C₄H₄N₈O₂ (space group P2₁/c), +1.2% uniaxial strain along [001] by HISS → calculated lowest direct bandgap 4.148 eV
chalcostibite CuSbS2 (space group Pnma) by HSE06+D3 → calculated lowest direct bandgap 1.827 eV, median optical transition energy E_med 4.557 eV; vs observed: smallest direct gap 1.41 eV (orthorhombic chalcostibite, powder, UV-VIS-NIR diffuse reflectance)
Li₄Bi₂Al₂Se₃S₅ (space group P1) by HSE → calculated lowest direct bandgap 2.505 eV
YScInN₃ (space group Imm2) by GGA-PBEsol → calculated lowest direct bandgap 1.452 eV
GaSc₂N₃ (space group Cmcm), +1.5% biaxial strain in the (100) plane by HSE → calculated lowest direct bandgap 2.553 eV
C₂₈H₁₆N₂ (space group C2/c), at 6 GPa by RS-DDH → calculated lowest direct bandgap 2.527 eV
Al₆C₃N₂ (space group R3̄m) by HSE → calculated lowest direct bandgap 1.307 eV
S (space group C2/c), +1.5% biaxial strain in the (100) plane, other dimensions held by GLLB-SC → calculated lowest direct bandgap 3.749 eV
Ag₃InAl₂Se₆ (space group I4̄) by HSEsol → calculated lowest direct bandgap 1.681 eV
GeCl3 (space group R-3), at 4 GPa by HSE06+D3 → calculated lowest direct bandgap 5.098 eV, median optical transition energy E_med 10.32 eV
GaAlPAs (space group Pmm2) by GGA-PBEsol → calculated lowest direct bandgap 1.331 eV
CuCNO (space group P6₃mc) by TPSSh → calculated lowest direct bandgap 2.552 eV, median optical transition energy E_med 8.098 eV
Mo₃Si₅Ge (space group C2) by HSE → calculated lowest direct bandgap 1.046 eV
Li₁₀GeP₂S₁₂ (space group P4₂mc) by HSE → calculated lowest direct bandgap 3.271 eV, directionally averaged hole effective mass (harmonic mean) 2.558 mₑ
InAlB₂Sb₄ (space group I4̄2m) by HSE → calculated lowest direct bandgap 0.215 eV
rhombohedral Al₄C₃ (space group R3̄m) by HSE → calculated lowest direct bandgap 2.935 eV
Ba₃SrPb₂O₈ (space group Amm2) by HSE → calculated lowest direct bandgap 2.577 eV
SrCF (space group C2/m) by GW (G0W0 from HSE06) → calculated lowest direct bandgap 6.849 eV
anatase TiO2 (space group I41/amd) by HSE → calculated lowest direct bandgap 4.022 eV, directionally averaged hole effective mass (harmonic mean) 1.413 mₑ; vs observed: smallest direct gap 3.5 eV (anatase), hole mass 0.8 m_e (anatase)
C₈H₈ClNO₆ (space group P1̄), at 4 GPa by HSEsol → calculated lowest direct bandgap 3.805 eV
AgLaO₂ (space group R3̄m) by r2SCAN+D3(BJ) → calculated lowest direct bandgap 3.436 eV
Sr₂OTe (space group P4/nmm), at 4 GPa by evGW0@r2SCAN → calculated lowest direct bandgap 3.237 eV, median optical transition energy E_med 7.360 eV
Li4UO5 (space group I4/m), +1.5% biaxial strain in the (001) plane by r2SCAN+rVV10+SOC → calculated lowest direct bandgap 2.022 eV
Ba₃V₂O₈ (space group R3̄m), +1% uniaxial strain along [1-100], other dimensions held by HSE → calculated lowest direct bandgap 5.493 eV, median optical transition energy E_med 9.342 eV; vs observed: unstrained Ba3V2O8 (rhombohedral, R-3m): optical gap 4.0 eV (fundamental absorption boundary, optical absorption)
LaFCl₂ (space group P6₃/mmc) by HSE06+D3 → calculated lowest direct bandgap 6.037 eV
SrBi₂O₆ (space group P3̄1m) by HSE → calculated lowest direct bandgap 2.850 eV, median optical transition energy E_med 8.693 eV
ScGeNO2 (space group Imma), on the lattice of ScTiNO2 by PBEsol0 → calculated lowest direct bandgap 2.668 eV, median optical transition energy E_med 8.002 eV
GaAlSe3 (space group Cmc21), -1.2% biaxial strain in the (010) plane by r2SCAN+D4 → calculated lowest direct bandgap 2.393 eV
HgZn3Se4 (space group P-4m2) by BLYP → calculated lowest direct bandgap 0.393 eV
C₄H₁₂I₄N₂ (space group P1̄), at 9 GPa by M06-2X → calculated lowest direct bandgap 4.762 eV
Pb7SnS6Se2 (space group P2/m), -1.5% biaxial strain in the (100) plane by HSE → calculated lowest direct bandgap 0.365 eV, energy difference ΔE with respect to the unstrained lattice 4.370 meV atom⁻¹, average in-plane stress (tensile positive) -1.698 GPa
Cu₃TaS₃Te (space group R3m), -1% uniaxial strain along [1-100] by B3LYP → calculated lowest direct bandgap 3.511 eV